DFT results

formula & space group & system & functional & remark & result & measured \\
\hline
Cs3MgCl5 & I4/mcm & - & PBEsol & doubtful & harmonic mean of the directional hole effective masses 2.422 m_0 & - \\
Ga$_8$GdRu$_4$ & No. 139 & - & PET-OMat-S (machine-learned potential) & - & incompressibility 128 GPa & - \\
CoCuOSe & No. 160 & - & PET-MAD-S 1.6 (machine-learned potential) & - & G$_H$ 37.73 GPa; Young's modulus (Voigt–Reuss–Hill average) 102.6 GPa; elastic stiffness constant C$_{11}$ 165.6 GPa; elastic stiffness constant C$_{12}$ 66.20 GPa; elastic stiffness constant C$_{13}$ 84.99 GPa; elastic stiffness constant C$_{33}$ 370.5 GPa & - \\
CaCuOS & Pmmm & - & rSCAN & doubtful & DOS within ~0.2 eV of E$_F$ 0.216 states/eV per atom & - \\
Fe$_2$Ni$_3$Zn & No. 123 & - & vdW-DF2 & - & DOS within ~0.4 eV of E$_F$ 0.636 states/eV per atom; spin polarization near E$_F$ -39.42 %; maximum local spin moment 2.596 μ_B & - \\
Ag$_5$AsInO$_6$ & No. 149 & - & LDA & doubtful: it includes the strain energy of another functional's geometry & E$_f$ -0.78 eV per atom & - \\
Ba$_2$O$_6$SnTi & No. 123 & -2.25% equibiaxial strain in (110) & PBEsol & doubtful & E$_{strain}$ 15.99 meV per atom & - \\
titanium(IV) oxide & No. 154 & - & rigid-ion Morse (force field) & - & G$_H$ 17.80 GPa; Young's modulus (Voigt–Reuss–Hill average) 50.11 GPa; elastic stiffness constant C$_{11}$ 119.8 GPa; elastic stiffness constant C$_{12}$ 64.69 GPa; elastic stiffness constant C$_{13}$ 81.01 GPa; elastic stiffness constant C$_{33}$ 121.1 GPa & TiO2 (rutile, P42/mnm): shear modulus 111.5 GPa (polycrystal, 298 K), Young's modulus 290 GPa \\
O$_9$SnSr$_3$Zr$_2$ & No. 123 & - & rigid-ion Morse (force field) & without LO-TO splitting & highest phonon wavenumber at q = 0 (without LO–TO splitting) 901 1/cm & - \\
beta-zinc pyrovanadate & No. 12 & -3.6% strain along [100], no Poisson relaxation & rSCAN & - & theoretical min. direct gap 2.354 eV & - \\
Ba$_2$LaO$_6$Sb & No. 12 & under an applied pressure of 3 GPa & PBEsol & - & volume 15.7 Å³/atom & - \\
manganese monosulfide & No. 36 & - & PBEsol & - & volume 19.3 Å³/atom & MnS (F-43m): volume 21.95 Å³/atom (diffraction) \\